At the N12-SX level, the (100) surface of Cd4ZnTe5 (I-4) (10.1 Å film) shows a calculated Eg^dir of 1.884 eV. As measured, Cd0.8Zn0.2Te (alloy, F-43m) has an optical gap of 1.57 eV (300 K, transmission cut-on energy, optical transmission).
At the r²SCAN level, the (0001) surface of Na3Bi (P-3c1) (14.4 Å film) shows a calculated Eg^dir of 0.432 eV. In experiments on Na3Bi (6-layer polytype, P63/mmc), the band gap is 0.07 eV (film, 4 layers, 4.5 K, scanning tunnelling spectroscopy).
According to N12-SX, a (110) slab of RaTe (Fm-3m) (12.6 Å film) has a calculated Eg^dir of 2.091 eV.
At the HISS level, a (010) slab of YHOS (P2_1/m) (5.8 Å film) shows a calculated Eg^dir of 4.268 eV.